Computed values

| Compound | Space group | System | measured | Theory | Remark | Theoretical band gap [eV] |
|---|---|---|---|---|---|---|
| CoCu2Al4 | C2/m | - | - | DFT-HSE06 | - | 0.00 |
| intermetallic Ti2Au3 | No. 63 | - | - | BEEF-vdW | - | 0.00 |
| intermetallic CoPt5 | No. 123 | - | - | r2SCAN+SOC | - | 0.00 |
| intermetallic Cr2MoCo5 | No. 65 | - | - | DFT-HSE06 | - | 0.00 |
| intermetallic Ta2W3Mo2 | No. 166 | - | - | HSE12s | - | 0.00 |
| intermetallic YRu2Cd3 | No. 191 | under 5 GPa pressure | - | DFT-HSE06 | - | 0.00 |
| La2PbZrO6 (lanthanum lead zirconium oxide) | No. 146 | - | - | r2SCANh | - | 4.11 |
| intermetallic NbPt2Ni | No. 139 | - | - | HISS | - | 0.00 |
| MnSeO4 | No. 63 | under biaxial strain of -2.25% in the (001) plane | - | DFT-r2SCAN | doubtful | 1.14 |
| Fe5Ni3 | I4/mmm | - | - | DFT-r2SCAN | - | 0.00 |
| C3I3N3 | R-3c | - | - | DD-r2SCANH | - | 5.07 |
| Cd4BeSe3Te2 | No. 44 | - | - | DFT-r2SCAN | - | 1.00 |
| intermetallic NbMoCo4 | No. 216 | - | - | vdW-DF2 | - | 0.00 |
| intermetallic Sc2TaFe2 | No. 65 | - | - | DFT-PBEsol | - | 0.00 |
| stannite HgCu2GeS4 | No. 121 | ε_[100] = -1%, uniaxial | unstrained HgCu2GeS4 (high-temperature orthorhombic, Pmn21): band gap 1.6 eV | PBEsol+SOC | doubtful: the gap is so narrow that the bands may be crossed or inverted | 0.02 |
| GdAgO2 (gadolinium silver oxide) | No. 194 | - | - | r2SCANh | - | 3.68 |
| CaSiF6 | No. 148 | ε_[0001] = +2%, uniaxial | - | vdW-DF2 | - | 7.19 |
| Pb2SSe | R3m | - | PbS0.5Se0.5 (alloy, Fm-3m): band gap 0.33 eV (300 K) | DFT-HSE06 | - | 1.42 |
| CoRh3Bi4S4 (cobalt rhodium bismuth sulfide) | No. 146 | - | - | rSCAN | - | 0.50 |
| ordered LaP0.25Sb0.25As0.5 | No. 65 | under biaxial strain of -0.75% in the (001) plane | - | DFT-HSE06 | - | 0.00 |
| Hg3HfSe2Br6 | P21/c | +1.12% shear strain between [100] and [010] | - | r2SCAN50 | - | 5.69 |
| cubic MnLaO3 | - | - | MnLaO3 (orthorhombic perovskite, Pnma): band gap 1.3 eV | DFT-r2SCAN | - | 0.00 |
| intermetallic Co3Zn4 | No. 166 | at the lattice parameters of Ir3Zn4 | - | HISS | - | 0.00 |
| Pd7PbP2 (palladium lead phosphide) | No. 139 | under biaxial strain of -2.4% in the (001) plane | - | DFT-PBEsol | - | 0.00 |
| intermetallic MnPt2Co3 | No. 12 | +1.5% axial strain along [010] at fixed cross-section | - | DFT-HSE06 | doubtful: the cell isn't fully relaxed | 0.00 |
| ZrPtO4 (zirconium platinum oxide) | No. 109 | - | - | SCAN | - | 1.55 |
| Si2S3Se | P1 | Cm order | - | RS-DDH | - | 4.45 |
| Ga2AlN3 (gallium aluminum nitride) | No. 156 | under biaxial strain of -1% in the (0001) plane | Ga2AlN3 (alloy, P63mc): band gap 4.09 eV (film, photoluminescence peak) | DFT-HSE06 | - | 3.86 |
| Rb2YBiS4 (rubidium yttrium bismuth sulfide) | No. 10 | - | - | PBE0 | - | 3.43 |
| CuSc3SiSe7 | No. 173 | - | - | DFT-HSE06 | - | 2.16 |
| intermetallic Ti6Nb3FeRu2 | No. 65 | ε_[100] = -4.5%, uniaxial | - | MS1 | - | 0.00 |
| NiCdRbCsF6 | No. 216 | FM state | - | HISS | - | 6.60 |